HfZrTi$_{2}$Se$_{8}$ (space group #25) by MACE-MPA-0 (machine-learned potential) -> min. optical phonon freq. at Γ (imag. as negative) -40.72 cm^-1
KYHf$_{2}$O$_{6}$ (space group #38) by DFT (r2SCAN) -> calculated minimum direct band gap 5.006 eV
AlSc$_{3}$O$_{6}$ (space group #8) by DFT (LDA) -> m$_{h}$* (harmonic average over directions) 2.461 m₀
bcc W by DFT-PBE -> c$_{44}$ 142.9 GPa, ν$_{H}$ 0.289, speed of sound (longitudinal, polycrystalline) 5.151 km/s, polycrystalline shear wave velocity 2.807 km/s, Debye characteristic temperature from elastic data 368.8 K; vs observed: C44 = 160.7 GPa (single crystal, 298 K), Poisson's ratio = 0.28 (bcc), longitudinal speed of sound = 5.22 km/s (polycrystal, 295 K), transverse speed of sound = 2870 m/s (bcc), Debye temperature = 405 K (calorimetric, from specific heat at very low temperatures)
ilmenite-type ZnGeO$_{3}$, external pressure of 4.5 GPa by PBEsol+D3(BJ) -> calculated minimum direct band gap 2.631 eV
TaNb$_{2}$VO$_{10}$ (space group #38), (100) in-plane biaxial strain of +2%, no out-of-plane cell relaxation by PET-OMat-S (machine-learned potential) -> energy relative to the unstrained structure 8.789 meV/atom, half-trace of the in-plane stress tensor (compression negative) 3.929 GPa
Sr$_{2}$Pd$_{5}$Cd$_{5}$ (space group #187), biaxial ε$_{∥}$ = +2.4%, (0001) plane by rSCAN -> average DOS within approximately ±0.4 eV of the Fermi level 0.391 states/eV per atom
ZrSi$_{2}$O$_{6}$ (space group #21), biaxial ε$_{∥}$ = -1.2%, (001) plane by DFT-PBEsol -> unit cell dimension a 5.125 Å, b lattice parameter 9.790 Å, unit-cell edge length c 6.099 Å, density ρ 2.642 g/cm3, average nearest-neighbor distance ⟨d$_{NN}$⟩ 1.656 Å, shortest O–neighbor distance in the first coordination shell 1.617 Å
FeReS$_{4}$ (space group #10) by DFT-PBEsol -> density ρ 7.133 g/cm3, average nearest-neighbor distance ⟨d$_{NN}$⟩ 2.237 Å, unit cell dimension a 4.716 Å, b lattice parameter 3.270 Å, unit-cell edge length c 5.591 Å, conventional unit cell angle β 90.88 degrees
Mg2Cd2SeTe3 (space group Amm2) by DFT (r2SCAN) (remark: doubtful: it includes the strain energy of another functional's geometry) -> formation energy from the elements -0.86 eV per atom
Fe$_{4}$PbSi$_{3}$ (space group #146) by DFT-PBEsol -> density ρ 8.502 g/cm3, average nearest-neighbor distance ⟨d$_{NN}$⟩ 2.333 Å, unit cell dimension a 6.483 Å, unit-cell edge length c 8.288 Å, mean distance d$_{avg}$ of the 13 nearest atoms from the Pb site 2.738 Å
EuSc2PdSi3 (space group Pnma) by PBE+U -> formation energy from the elements -0.72 eV per atom
alpha-Sn (space group Fd-3m) by DFT (LDA) -> bulk modulus B 46 GPa; vs observed: bulk modulus = 42.5 GPa (semiconducting form)
TaVMoC$_{2}$ (space group #160) by PET-OMat-S (machine-learned potential) -> c$_{44}$ 114.6 GPa, ν$_{H}$ 0.286, speed of sound (longitudinal, polycrystalline) 6.488 km/s, polycrystalline shear wave velocity 3.551 km/s, Debye characteristic temperature from elastic data 521.4 K
Al$_{4}$Hf$_{3}$C$_{6}$ (space group #166), biaxial ε$_{∥}$ = +0.75%, (0001) plane by PET-OMat-S (machine-learned potential) -> cell volume per atom 12.1 Å3/atom
K2TaNbO6 (space group P4/mmm), +4.5% uniaxial strain along [100] by DFT (LDA) -> energy relative to the unstrained structure 29.86 meV/atom, stress along the uniaxial loading direction (positive for tension) 16.11 GPa
AgO4I (space group I-42m) by r2SCAN+rVV10 -> m$_{h}$* (harmonic average over directions) 1.916 m₀
Si$_{3}$Ge$_{2}$Sn (space group #156), +1% [0001] uniaxial strain by DFT-PBEsol -> average DOS within approximately ±0.2 eV of the Fermi level 0.091 states/eV per atom
SnSi4C5 (space group R3m), +3% biaxial strain in the (0001) plane by DFT (LDA) -> m$_{h}$* (harmonic average over directions) 0.653 m₀, energy relative to the unstrained structure 31.59 meV/atom, half-trace of the in-plane stress tensor (compression negative) 14.37 GPa
Mo$_{2}$Se$_{3}$Te (space group #156) by DFT (LDA) -> calculated band gap 0.52 eV; vs observed: Mo2Se3Te (alloy, P63/mmc): optical gap = 1.42 eV (1 layer, photoluminescence peak)
SnHf$_{3}$Se$_{8}$ (space group #81) by DFT-PBEsol -> formation energy from the elements -0.75 eV per atom
Mo$_{3}$WSe$_{8}$ (space group #25), biaxial ε$_{∥}$ = +1.5%, (010) plane by PBE+D3(BJ) -> cell volume per atom 20.2 Å3/atom
MnS (space group I-4m2), -2% biaxial strain in the (001) plane by DFT-PBE -> largest on-site spin moment 3.833 Bohr magnetons, energy relative to the unstrained structure 3.112 meV/atom, half-trace of the in-plane stress tensor (compression negative) -1.225 GPa; vs observed: unstrained MnS (α, Fm-3m): ordered moment = 5 μB (for Mn, 4.2 K)
Al8P3As5 (space group R3m), +1% biaxial strain in the (0001) plane by DFT-PBEsol -> electron effective mass m* 0.33 m₀